Calculations on RhOBr (space group Pmmn) with r2SCAN+D4 yield a V/N of 17.8 Å³ per atom.
With HSE06, we obtain for tetragonal AlNaS2 (space group I4/mcm) a calculated lowest direct bandgap of 4.66 eV.
Calculations on rhombohedral gold oxychloride (space group R-3) with HSE06 yield a calculated band gap of 2.37 eV.
With HSE06, we obtain for FeOCl-type titanium(III) oxychloride a V/N of 19.2 Å³ per atom. In experiments on TiOCl (Pmmn), the volume is 17.14 Å³/atom (diffraction).
Calculations on trigonal OsMnLaO6 (space group P312) with r2SCAN with spin-orbit coupling, self-consistent yield a K (self-consistent r2SCAN+SOC) of 17.17 MJ/m³ and a self-consistent r2SCAN magnetic anisotropy energy per magnetic atom of 6.266 meV.
Calculations on CsBaF3 (space group R3c) with r2SCAN+rVV10 yield a net magnetic moment μ of 0.00 μ_B/atom.
With PBEsol+DMFT at 600 K, paramagnetic, we obtain for orthorhombic FeNiKF6 (space group Pmmm) (double counting: following, kelvin: 600) a DMFT spectral gap in the paramagnetic state of 6.4 eV, a largest PM-state long-lived site magnetic moment along one axis calculated with DMFT of 4.8 μ_B and a highest DMFT-calculated instantaneous local moment along the quantization axis of 4.85 μ_B.
Calculations on monoclinic TcAgCl6 (space group C2) with HSE06+D3 yield a formation enthalpy of -0.71 eV atom⁻¹.
With GLLB-SC, we obtain for matlockite-type BaIF (space group P4/nmm) a calculated offset of the lowest direct bandgap above the fundamental bandgap with the GLLB-SC functional of 0.00 eV.
With r²SCAN, we obtain for tetragonal Fe2YB2 (space group I4/mmm) a shear modulus of elasticity of 87 GPa and a modulus of elasticity of 217 GPa.
Calculations on monoclinic TaHfTe4 (space group P2/m) with r2SCAN+rVV10 yield a formation enthalpy of -0.66 eV atom⁻¹.
With r2SCAN+rVV10, we obtain for monoclinic AlAcCl6 (space group C2) a net magnetic moment μ of 0.00 μ_B/atom.